First-principles data

Q: What does LDA give for HfS2 (P63/mmc)?
A: The atomic volume is 20.4 Å³/atom.

Task: estimate the PBE result for tetragonal ZrTiSnSiO$_{8}$ (I$\bar{4}$m2, no. 119).
Answer: E$_{form}$ -2.48 eV/atom

Task: estimate the PBEsol result for the (110) double perovskite Cs$_{2}$AgInF$_{6}$ surface (Fm$\bar{3}$m, no. 225) (6.4 Å film).
Answer: calculated energy band gap 2.50 eV

Q: What does LDA give for the (11$\bar{2}$0) rhombohedral CoAuSi$_{4}$ surface (R$\bar{3}$m, no. 166) (3.9 Å film)?
A: The calculated energy band gap is 0.00 eV.

Q: What does PBE give for Pb substituting for Cd in hcp Cd (P63/mmc) (under +2% of biaxial strain in the (0001) plane, 1 in 36)?
A: The unit-cell parameter a is 3.096 Å, the c lattice constant is 5.540 Å, the mean distance between the dopant and its 12 nearest neighbours is 3.262 Å and the per-atom volume change ΔV/V$_{0}$ is 6.058 %.

Task: estimate the PBEsol result for B substituting for C (site 3 of 3) in ZrTa5C6 (P-3m1) (4.17% B).
Answer: mean density of states in a window of roughly ±0.4 eV centred on E$_{F}$ 0.307 states/eV per atom

Task: estimate the PET-OMAD-S+D3(BJ) (machine-learned potential) result for a 2D sheet of monoclinic Bi$_{4}$S$_{3}$Te$_{3}$ (C2/m, no. 12) (1 layer).
Answer: cleavage energy E$_{cl}$ 0.59 J/m2

Q: What does AM05 give for hexagonal VSnH (P$\bar{6}$m2, no. 187)?
A: The atomic volume is 12.4 Å³/atom.

Q: What does PBE give for a neutral S-on-Se antisite ($\mathrm{S_{Se}}$) (site 1 of 2) in a sheet of Hf$_{3}$S$_{4}$Se$_{2}$ (27-atom cell)?
A: The valence band maximum below the vacuum level is 6.05 eV.

Task: estimate the PBE result for the (11$\bar{2}$0) trigonal Sn$_{3}$Ge$_{2}$Si surface (P3m1, no. 156) (8.6 Å film, hydrogen-capped).
Answer: valence band maximum below the vacuum level 4.64 eV

Task: estimate the PET-OMat-S (machine-learned potential) result for ZrSnSe4 (P2/m) (remark: doubtful: it includes the strain energy of another functional's geometry).
Answer: E$_{form}$ -0.78 eV/atom

Q: What does LAK give for a B dopant on a Si site ($\mathrm{B_{Si}}$) (next to 1 Si and 3 Sn) in trigonal SnGe$_{7}$Si$_{4}$ (P3m1, no. 156) (1 in 12)?
A: The calculated maximum gap around the Fermi energy is 0.492 eV and the calculated energy gap between occupied and unoccupied states is 0.000 eV.

As measured, NiCO3 (R-3c) has an ordered moment of 1.9 μB (for Ni, at 4.5 K, by neutron diffraction, on a powder).
Task: estimate the HSE06 result for NiCO3 (R-3c).
Answer: calculated maximum gap around the Fermi energy 5.166 eV, calculated energy gap between occupied and unoccupied states 5.166 eV and highest spin magnetic moment among all atomic sites 1.751 Bohr magnetons

Task: estimate the PBEsol result for the (010) cotunnite SrF$_{2}$ surface (3.8 Å film).
Answer: calculated minimum direct energy gap 6.931 eV

Experimentally, bulk LiI (rock salt, Fm-3m) has a band gap of 6.1 eV (mostly low-temperature values).
Q: What does HSE06@PBE give for the (110) rock-salt LiI surface (8.5 Å film)?
A: The calculated minimum direct energy gap is 4.671 eV.

Q: What does LDA give for a 2D sheet of hexagonal MoSSe (P6$_{3}$mc, no. 186) (3 layers)?
A: The cleavage energy E$_{cl}$ is 0.28 J/m2.

Q: What does PBEsol give for the (11$\bar{2}$0) rhombohedral CuZn surface (R$\bar{3}$m, no. 166) (3.9 Å film)?
A: The work function φ is 3.69 eV.

Q: What does PBE+D3(BJ) give for a Ta dopant on a Hf site ($\mathrm{Ta_{Hf}}$) in CdI2-type HfSe$_{2}$ (1 in 9)?
A: The calculated energy gap between occupied and unoccupied states is 0.000 eV.

Task: estimate the MACE-MPA-0 (machine-learned potential) result for tetragonal SrCa$_{3}$Hf$_{2}$Sn$_{2}$O$_{12}$ (P$\bar{4}$, no. 81).
Answer: E$_{form}$ -2.94 eV/atom

Task: estimate the PBE result for Na4MgTe2Cl2 (I4/mmm).
Answer: atomic volume 26.3 Å³/atom

Q: What does r2SCAN+D3(BJ) give for Sn3S2Se4 (C2/m)?
A: The E$_{form}$ is -0.48 eV/atom.

Q: What does mBJ give for a Se dopant on a P site ($\mathrm{Se_{P}}$) (next to 3 Al and 1 In) in trigonal InAl$_{2}$P$_{2}$As (P3m1, no. 156) (12.5% Se) (remark: doubtful)?
A: The cell spin magnetic moment is 0.333 Bohr magnetons and the highest spin magnetic moment among all atomic sites is 0.009 Bohr magnetons.

Task: estimate the HSE06@PBE result for the (010) monoclinic AlBN$_{2}$ surface (Cm, no. 8) (5.4 Å film).
Answer: calculated energy band gap 3.34 eV

Task: estimate the PBEsol result for the (11$\bar{2}$0) hexagonal NbP surface (P$\bar{6}$m2, no. 187) (9.9 Å film).
Answer: mean density of states in a window of roughly ±0.2 eV centred on E$_{F}$ 0.549 states/eV per atom

Task: estimate the vdW-DF-C09 result for a Sc dopant on a Zr site ($\mathrm{Sc_{Zr}}$) in hexagonal HfZrN$_{2}$ (P$\bar{6}$m2, no. 187) (1 in 9) (remark: doubtful: it includes the strain energy of another functional's geometry).
Answer: substitutional energy -0.22 eV

Task: estimate the PBEsol result for a neutral native N interstitial ($\mathrm{N_{i}}$) in monoclinic GaAl$_{3}$N$_{4}$ (Pm, no. 6) (32-atom cell).
Answer: maximum host-atom displacement 0.644 Å

Q: What does PBEsol give for Zr substituting for Ti in TiMo (Pm-3m) (1 in 16)?
A: The substitutional energy is 0.38 eV.

Q: What does LDA give for a vanadium dopant on a Si site (site 1 of 2) in monoclinic GeSi$_{2}$N$_{4}$ (Cc, no. 9) (1 in 8) (remark: doubtful: it includes the strain energy of another functional's geometry)?
A: The substitutional energy is 2.02 eV.

Q: What does MACE-MPA-0 (machine-learned potential) give for the (010) surface of AlTaO4 (Pbcn) (11.3 Å film)?
A: The specific surface energy is 1.02 J/m2.

Task: estimate the HSE06@PBE result for the (11-20) surface of MgCdTe2 (P3m1) (6.9 Å film).
Answer: calculated minimum direct energy gap 2.863 eV

Q: What does PBEsol give for Ge substituting for Ga (site 3 of 3) in Ga3AlO6 (R3) (1 in 12)?
A: The substitutional energy is 2.59 eV.

Task: estimate the HSE06@PBE result for a 2D sheet of monoclinic HfZrS$_{2}$Se$_{2}$ (Cm, no. 8) (1 layer).
Answer: EA 4.71 eV